DFT results

At the DFT-LDA level, ordered Cd0.25Zn0.75Se0.5Te0.5 (P3m1) shows a volume of 26 Å³ per atom.
At the r2SCAN meta-GGA level, PbGe8Si3 (P3m1) shows a volume of 23 Å³ per atom.
According to MACE-MPA-0 (machine-learned potential), Ti6Al3CN2 (Cm) has a volume of 13 Å³ per atom.
According to vdW-DF3-opt1, Mo3Ag (Cmmm) has a volume of 16 Å³ per atom.
According to OFR2, InGa2Sn (P4/mmm) has a volume of 22 Å³ per atom.
At the r2SCAN meta-GGA level, GaAl2As2Sb (P3m1) shows a volume of 25 Å³ per atom.
According to r2SCAN+D3(BJ), Ti3S2Se4 (P3m1) has a volume of 21 Å³ per atom.
According to PET-OMAD-S (machine-learned potential), ordered Ga0.25Al0.75N (Cm) (-1.5% biaxial strain in the (001) plane) has a volume of 10 Å³ per atom.
According to HSE06 hybrid DFT, Hf2PdSi2 (Immm) has a volume of 17 Å³ per atom.
According to r2SCAN meta-GGA, Ca2ScTaO6 (P4/mmm) has a volume of 13 Å³ per atom.
According to BEEF-vdW, MgCdSi2P4 (I-4) has a volume of 21 Å³ per atom.
According to GGA-PBEsol, TaRuIrCo (Pmmm) has a volume of 14 Å³ per atom.
According to MACE-MPA-0 (machine-learned potential), BaLaV2O5 (P4/mmm) has a volume of 14 Å³ per atom.
At the r2SCAN meta-GGA level, YCu4Ag (F-43m) shows a volume of 15 Å³ per atom.
According to r2SCAN meta-GGA, NaAuF2 (P6_3/mmc) has a volume of 13 Å³ per atom.
According to r2SCAN meta-GGA, hexagonal MoP has a volume of 14 Å³ per atom. As measured, it has a volume of 14.35 Å³/atom (diffraction).